formula & symmetry & system & experiment & functional & remark & result \\
\hline
rhombohedral Sr2AuN & R-3m, rhombohedral & - & Sr2AuN (Cmcm): volume 23.61 Å³/atom (diffraction) & PBEsol+D3 & - & V/N 23 A^3/atom \\
orthorhombic CoNi3Cu2Sn2 & Fmmm, orthorhombic & - & - & rVV10 & - & theoretical E_g 0.0 eV \\
monoclinic BeCdHgTe3 & Cm, monoclinic & - & - & TM & - & m_h* (harmonic average over directions) 0.208 m₀ \\
tetragonal MoRh6Ga & P4/mmm, tetragonal & - & - & PET-OMAD-S (machine-learned potential) & - & formation energy from the elements -0.3 eV/atom \\
TmAgSe2 & P-421m & - & - & MACE-MPA-0 (machine-learned potential) & - & bulk elastic modulus 49 GPa \\
zinc-blende GaAs & F-43m, cubic & - & highest zone-centre phonon 267.5 cm⁻¹ (zone-centre TO phonon) & AM05 & without LO-TO splitting & highest Γ-point phonon frequency 268 cm⁻¹ \\
rhombohedral Pb2Cd2S3Se & R-3m, rhombohedral & - & - & PET-MAD-S 1.6 (machine-learned potential) & - & formation energy from the elements -0.7 eV/atom \\
Ga3Al4As7 & R3m & - & - & OFR2 & doubtful: it includes the strain energy of another functional's geometry & formation energy from the elements -0.5 eV/atom \\
tetragonal Pd6FeCoAg4 & I4/mmm, tetragonal & - & - & PET-OMat-S (machine-learned potential) & not the ground state & formation energy from the elements -0.1 eV/atom \\
B2 CoHf & Pm-3m & - & - & HSE06 & - & theoretical E_g 0.0 eV \\
Zn2STe & R3m & - & - & r2SCAN & - & V/N 24 A^3/atom \\
cubic MnRuNiAl & F-43m, cubic & +2.25% [001] uniaxial strain & - & SevenNet-0 (machine-learned potential) & - & V/N 13 A^3/atom \\
tetragonal CuPS3 & P42/mnm, tetragonal & under an applied pressure of 8 GPa & - & LDA & - & V/N 16 A^3/atom \\
rhombohedral LaYSeP & R3m, rhombohedral & - & - & HSE12s & - & V/N 25 A^3/atom \\
monoclinic Lu3ScC2F4 & Cm, monoclinic & - & - & SevenNet-l3i5+D3(BJ) (machine-learned potential) & - & polycrystalline transverse sound velocity 2.164 km s⁻¹; Debye temperature derived from elastic moduli 298.5 K \\
trigonal RbHgAlF6 & P312, trigonal & - & - & PBEsol & - & V/N 18 A^3/atom \\
HfZrTiS6 & P3m1 & -0.75% uniaxial strain along [11-20] & - & HSE06+D3(BJ) & - & theoretical min. direct gap 1.061 eV; elastic strain energy 0.547 meV per atom; applied uniaxial stress (σ > 0 for tension) -1.159 GPa \\
orthorhombic TiAgInSn & Pmmm, orthorhombic & - & - & PET-OMAD-S (machine-learned potential) & without LO-TO splitting & highest Γ-point phonon frequency 217 cm⁻¹ \\
orthorhombic Ca2PtAu & Amm2, orthorhombic & - & - & optB86b-vdW & - & N(E) within ~0.2 eV of E_F 0.357 states/eV per atom; mean Fermi speed 6.308 10⁵ m/s \\
tetragonal CaAg2Ge2 & I4/mmm, tetragonal & +2% [110] uniaxial strain & unstrained CaAg2Ge2 (I4/mmm): volume 20.49 Å³/atom (diffraction) & r2SCAN & - & V/N 21 A^3/atom \\
Sr2TeI2 & P-3m1 & +2% biaxial strain in the (0001) plane, other dimensions held & - & r²SCAN+rVV10 & - & elastic strain energy 4.527 meV per atom; ⟨σ_∥⟩ (tension positive) 0.875 GPa \\
Pd5In & P-6m2 & - & - & LDA & - & V/N 15 A^3/atom \\
tetragonal Zr2AgCd & P4/mmm, tetragonal & cell parameters taken from Zr2AgZn & - & SOGGA & without LO-TO splitting & highest Γ-point phonon frequency 208 cm⁻¹ \\
SrLiBi & P-6m2 & - & - & rMS-RPBEl & doubtful: the gap is so narrow that the bands may be inverted & conduction-band effective mass 0.56 m₀ \\